Simulation summary

1. anosovite-type Ta3N5: rVV10 computed smallest direct band-gap energy E_g,dir 1.51 eV
2. CuFeSe2 (P-42m): DFT-HSE06 computed smallest direct band-gap energy E_g,dir 1.58 eV
3. LaOBr (P4/nmm), r2SCAN-optimized structure: DD-RSH-CAM with spin-orbit coupling computed smallest direct band-gap energy E_g,dir 6.24 eV; vs lab value: band gap = 5.35 eV (powder, diffuse reflectance)
4. Na3VB6O13 (P212121), on the r2SCAN structure: HISS computed smallest direct band-gap energy E_g,dir 5.94 eV
5. type-a KCuF3: PBE0 computed smallest direct band-gap energy E_g,dir 5.41 eV
6. CsInCl3 (I4/m), geometry from r2SCAN plus rVV10 nonlocal correlation: DFT-HSE06 computed smallest direct band-gap energy E_g,dir 2.69 eV; vs lab value: optical gap = 3.0 eV (charge-ordered distorted double perovskite, 300 K, optical absorbance)
7. NbF5 (C2/m): DFT-HSE06 (remark: it relaxed far from the starting structure) computed smallest direct band-gap energy E_g,dir 7.21 eV
8. monazite-type SrCrO4, r2SCAN-optimized structure: PBE0 computed smallest direct band-gap energy E_g,dir 5.08 eV